Computed values

emplectite CuBiS₂, -0.8% uniaxial strain along [001] by DFT-PBEsol => volume 21.1 Å³ per atom [experiment: unstrained CuBiS2 (Pnma): volume 21.85 Å³/atom (diffraction)]
Mg₄NbO₅ [I4/m] by PET-OMat-S (machine-learned potential) => bulk modulus 142 GPa
Zr₃Ge₂Sn [P3m1] by DFT-HSE06 => calculated band gap 0.00 eV
Co₃PtNi₂ [P3m1] by DFT-HSE06 (remark: doubtful: the cell isn't fully relaxed) => net moment 1.35 μB per atom